Computed values

GeSi$_7$ [Pm, No. 6], under +3% shear between [010] and [100] by PBEsol (remark: without LO-TO splitting) → ω$_{max}$(Γ) 498 cm-1
WMo$_2$Si$_6$ [C222, No. 21] by PBEsol (remark: without LO-TO splitting) → ω$_{max}$(Γ) 421 cm-1
AsSbCl3I3 [P3] by PBE+D3(BJ) (remark: without LO-TO splitting) → ω$_{max}$(Γ) 272 cm-1
Ag$_5$In$_4$Sn [Cm, No. 8] by PET-OMat-S (machine-learned potential) (remark: doubtful: it relaxed to a cell whose proportions differ from the given one's by over 8%; without LO-TO splitting) → ω$_{max}$(Γ) 145 cm-1
niccolite (NiAs), under biaxial strain of -2.4% in the (0001) plane by PBE (remark: without LO-TO splitting) → ω$_{max}$(Γ) 249 cm-1
MgZnO$_2$ [Pmc2$_1$, No. 26], +3% strain along [100], no Poisson relaxation by PBEsol (remark: without LO-TO splitting) → ω$_{max}$(Γ) 518 cm-1
rocksalt TiN [Fm$\bar{3}$m, No. 225] by optB88-vdW (remark: without LO-TO splitting) → ω$_{max}$(Γ) 505 cm-1
Al$_2$PSb [R3m, No. 160], under biaxial strain of +2% in the (0001) plane by PBEsol (remark: without LO-TO splitting) → ω$_{max}$(Γ) 408 cm-1
WNbO$_4$ [P$\bar{4}$2$_1$m, No. 113] by PET-OMat-S (machine-learned potential) (remark: doubtful: it relaxed to a cell whose proportions differ from the given one's by over 8%; without LO-TO splitting) → ω$_{max}$(Γ) 738 cm-1
graphite (C) [P6$_3$/mmc, No. 194], (0001) in-plane biaxial strain of +1%, no out-of-plane cell relaxation by GFN1-xTB (tight binding) (remark: without LO-TO splitting) → ω$_{max}$(Γ) 1443 cm-1 [lab value: unstrained C (P63/mmc): highest zone-centre phonon 1338 cm⁻¹ (polycrystal, UV Raman)]
rocksalt NbC [Fm$\bar{3}$m, No. 225] by RPBE (remark: without LO-TO splitting) → ω$_{max}$(Γ) 511 cm-1 [lab value: zone-centre TO phonon 17 THz (zone-centre optical mode, TO and LO not distinguished)]
TlPbI3 [Pm-3m] by PBEsol (remark: without LO-TO splitting) → ω$_{max}$(Γ) 102 cm-1
LaWAs$_3$ [R$\bar{3}$c, No. 167] by PET-OMat-S (machine-learned potential) (remark: without LO-TO splitting) → ω$_{max}$(Γ) 264 cm-1
Al$_3$PAs$_2$ [P6$_3$mc, No. 186] by GFN1-xTB (tight binding) (remark: without LO-TO splitting) → ω$_{max}$(Γ) 428 cm-1
marcasite-type RuAs2 [Pnnm], at 16 GPa by MACE-MPA-0 (machine-learned potential) (remark: without LO-TO splitting) → ω$_{max}$(Γ) 310 cm-1
CoNiCu [C2, No. 5] by EAM (force field) (remark: without LO-TO splitting) → ω$_{max}$(Γ) 309 cm-1